First-principles data

Formula & Space group & System & Functional & Remark & Result & measured \\
\hline
RbNaIrF$_{6}$ & P312, no. 149 & - & HISS & - & cell volume per atom 18.7 Å3/atom & - \\
ZrIrGa5 & P4/mmm & +1% biaxial strain in the (001) plane & DFT (r2SCAN) & - & cell volume per atom 17.2 Å3/atom & - \\
C14H4F6N4 & P-1 & - & rVV10 & - & cell volume per atom 10.7 Å3/atom & volume = 11.05 Å³/atom (100 K, diffraction) \\
ScCuGa$_{2}$ & Cmcm, no. 63 & - & r2SCAN+SOC & - & average DOS within approximately ±0.2 eV of the Fermi level 0.391 states/eV per atom & - \\
Ge$_{2}$Ga$_{2}$Te$_{5}$ & P$\bar{3}$m1, no. 164 & - & HSE12s & - & calculated band gap E$_{g}$ 0.00 eV & - \\
TaNbW$_{6}$ & P4/mmm, no. 123 & (001) plane strained biaxially by +3%, remaining dimensions unchanged & DFT-LDA & doubtful: the k-mesh, or the interpolation on it, may be too coarse & average DOS within approximately ±0.2 eV of the Fermi level 0.396 states/eV per atom & - \\
Sr$_{2}$CaBr$_{6}$ & C2/m, no. 12 & under uniaxial strain of +1.5% in the [001] direction & PBEsol+D3(BJ) & - & calculated band gap E$_{g}$ 4.22 eV & - \\
Mn$_{2}$FeGe & P4/mmm, no. 123 & - & MACE-MPA-0 (machine-learned potential) & without LO-TO splitting & highest-frequency Γ mode without LO–TO splitting 228 cm-1 & - \\
Ge$_{3}$Si$_{3}$C$_{4}$ & Imm2, no. 44 & sheared by +0.75% between the [010] and [100] axes & DFT (r2SCAN) & - & average DOS within approximately ±0.2 eV of the Fermi level 0.114 states/eV per atom; E$_{strain}$ 0.179 meV per atom; shear stress σ$_{s}$ 0.630 GPa & - \\
Nb$_{3}$WFe$_{2}$ & P4/mmm, no. 123 & non-spin-polarized & DFT-LDA & doubtful: it includes the strain energy of another functional's geometry & ΔE relative to the FM-initialized calculation -90.74 meV per Fe atom & - \\
Sc$_{3}$AsSeS & Imm2, no. 44 & -0.5% isotropic strain within the (001) plane & DFT (r2SCAN) & - & average DOS within approximately ±0.2 eV of the Fermi level 0.448 states/eV per atom; E$_{strain}$ 0.557 meV per atom; avg. in-plane stress (+ = tension) -0.968 GPa & - \\
ZrIrSn & P-62m & - & DFT (PBEsol) & - & average DOS within approximately ±0.2 eV of the Fermi level 0.181 states/eV per atom & - \\
AgCu2Al4 & R-3m & at 4 GPa & DFT (PBEsol) & - & cell volume per atom 14.2 Å3/atom & - \\
C$_{50}$H$_{48}$N$_{6}$S$_{2}$ & P$\bar{1}$, no. 2 & - & r2SCAN+D3(BJ) & doubtful: the cell isn't fully relaxed & compression modulus 9 GPa & - \\
Pb$_{3}$HfTiMnO$_{9}$ & P3m1, no. 156 & - & DFT (PBEsol) & - & heat of formation -2.19 eV/atom & - \\
Ta2TiGe3C6 & P3m1 & - & MACE-MPA-0 (machine-learned potential) & - & Voigt–Reuss–Hill shear modulus 68.00 GPa; isotropic Young's modulus in the Voigt–Reuss–Hill (VRH) scheme 180.6 GPa; single-crystal elastic constant C11 293.5 GPa; single-crystal elastic constant C12 115.3 GPa; single-crystal elastic constant C13 119.3 GPa; single-crystal elastic constant C33 281.3 GPa & - \\
Sn$_{3}$Zn$_{2}$SeTe$_{4}$ & R3m, no. 160 & - & DFT (PBEsol) & - & cell volume per atom 26.5 Å3/atom & - \\
CFN & Pmmn & - & r2SCAN+D3(BJ) & - & heat of formation -0.10 eV/atom & - \\
W$_{2}$Ru$_{7}$Co & P3m1, no. 156 & - & PET-OMat-S (machine-learned potential) & - & heat of formation 0.08 eV/atom & - \\
CaCu$_{2}$AsSb & P3m1, no. 156 & - & DFT (PBEsol) & - & compression modulus 65 GPa & - \\
CrBiO$_{3}$ & Pm$\bar{3}$m, no. 221 & - & DFT (PBEsol) & - & cell volume per atom 11.2 Å3/atom & CrBiO3 (C2/c): volume = 11.77 Å³/atom (80 K, diffraction) \\
AuZn$_{2}$Sn & P4/mmm, no. 123 & - & DFT-LDA & doubtful: it includes the strain energy of another functional's geometry & heat of formation 0.01 eV/atom & - \\
CuMoSe$_{4}$ & P$\bar{1}$, no. 2 & - & PBEsol+DMFT & - & largest paramagnetic-state d-shell local moment at long times 0.202 μ_B; largest unscreened (instantaneous) d-shell local moment 1.804 μ_B; quasiparticle mass enhancement 1/Z 1.099 & - \\
ZrV$_{2}$Te$_{4}$ & C2/m, no. 12 & - & BEEF-vdW & - & magnetic moment 0.00 μB per atom & - \\
Al$_{2}$CuAgO$_{4}$ & P$\bar{6}$m2, no. 187 & - & hybrid DFT (HSE06) & - & calculated band gap E$_{g}$ 2.45 eV & - \\
ZrTa$_{3}$ & Fm$\bar{3}$m, no. 225 & - & AM05 & - & average DOS within approximately ±0.2 eV of the Fermi level 1.532 states/eV per atom; Fermi velocity averaged over the Fermi surface 4.795 10⁵ m/s & - \\
Hf2SnO & Fdd2 & - & MS-PBEl & - & cell volume per atom 18.0 Å3/atom & - \\
PtCu5Ti4 & P3m1 & - & PBEsol+DMFT & - & largest paramagnetic-state d-shell local moment at long times 0.213 μ_B; largest unscreened (instantaneous) d-shell local moment 1.693 μ_B; quasiparticle mass enhancement 1/Z 1.166 & - \\
tetragonal zircon bismuth vanadium tetraoxide & I4$_{1}$/amd, no. 141 & +1.2% isotropic strain within the (001) plane & DFT (r2SCAN) & - & strain perpendicular to the (001) plane -0.729 % & - \\
Ta$_{6}$CrOsRu$_{4}$ & Immm, no. 71 & - & PET-OMat-S (machine-learned potential) & - & frequency of the lowest Γ-point optical mode (negative values denote imaginary frequencies) 70.11 cm-1 & - \\
Na$_{2}$LiSbS$_{4}$ & I$\bar{4}$, no. 82 & 100% unlike-species pairs, I$\bar{4}$ ordering & GW (G0W0 from r2SCAN) & - & calculated band gap E$_{g}$ 4.03 eV & - \\
CrPd$_{5}$Cu$_{2}$ & I4/mmm, no. 139 & - & BEEF-vdW & not the ground state & cell volume per atom 14.8 Å3/atom & - \\